{"compound": "hexagonal Ba4Nb2O9", "space_group": "P63/m, No. 176", "method": "HSE06", "theoretical least direct gap [eV]": 5.16, "theoretical band gap with spin-orbit coupling [eV]": 5.15}
{"compound": "monoclinic MgGa(HAsO4)(AsO4)·2H2O", "space_group": "P21, No. 4", "method": "HSE06", "theoretical least direct gap [eV]": 5.27}
{"compound": "tetragonal Ga2SeSi", "space_group": "I-42d, No. 122", "method": "HSE06", "theoretical least direct gap [eV]": 1.92}
{"compound": "wurtzite indium(III) antimonide", "method": "HSE06", "theoretical least direct gap [eV]": 0.36, "theoretical band gap with spin-orbit coupling [eV]": 0.10, "lab value": "InSb (zincblende, F-43m): band gap 0.17 eV (300 K)"}
{"compound": "perovskite KZnF3", "space_group": "Pm-3m", "method": "HSE06", "theoretical least direct gap [eV]": 8.07}
{"compound": "monoclinic Ag2In2Se6Si", "space_group": "Cc, No. 9", "method": "HSE06", "theoretical least direct gap [eV]": 1.42, "theoretical band gap with spin-orbit coupling [eV]": 1.41, "lab value": "band gap 1.76 eV (100 K, optical absorption edge), optical gap 1.68 eV (single crystal, 300 K)"}
{"compound": "KMg4(PO4)3", "space_group": "Pnnm", "method": "HSE06", "theoretical least direct gap [eV]": 7.00}
{"compound": "BeCdSn2P4", "space_group": "I-4", "method": "HSE06", "theoretical least direct gap [eV]": 1.59, "theoretical band gap with spin-orbit coupling [eV]": 1.55}
{"compound": "orthorhombic ordered Mg0.5Zn0.5Se", "space_group": "Pmn21, No. 31", "method": "HSEsol", "theoretical least direct gap [eV]": 2.87, "theoretical band gap with spin-orbit coupling [eV]": 2.74, "density [g/cm³]": 4.27, "energy above competing phases [meV/atom]": 26}
{"compound": "tetragonal CsLiO4Te", "space_group": "I-4, No. 82", "method": "HSE06", "theoretical least direct gap [eV]": 4.91}
{"compound": "Na2HfCl6", "space_group": "R-3", "method": "HSE06", "theoretical least direct gap [eV]": 5.57, "theoretical band gap with spin-orbit coupling [eV]": 5.45}
{"compound": "monoclinic GdI6Sb", "space_group": "C2, No. 5", "method": "HSE06", "theoretical least direct gap [eV]": 3.11}
{"compound": "monoclinic Ag2GeMgO4", "space_group": "Pc, No. 7", "method": "HSE06", "theoretical least direct gap [eV]": 2.32, "theoretical band gap with spin-orbit coupling [eV]": 2.12}
{"compound": "beta-zirconium nitride iodide", "method": "HSE06", "theoretical least direct gap [eV]": 2.72, "theoretical band gap with spin-orbit coupling [eV]": 1.03}
{"compound": "Ga2SiTe", "space_group": "I-42d", "method": "HSE06", "theoretical least direct gap [eV]": 1.54, "theoretical band gap with spin-orbit coupling [eV]": 1.26}
{"compound": "monoclinic CoNbO4", "space_group": "C2/m, No. 12", "method": "HSE06", "theoretical least direct gap [eV]": 3.36, "theoretical band gap with spin-orbit coupling [eV]": 3.37}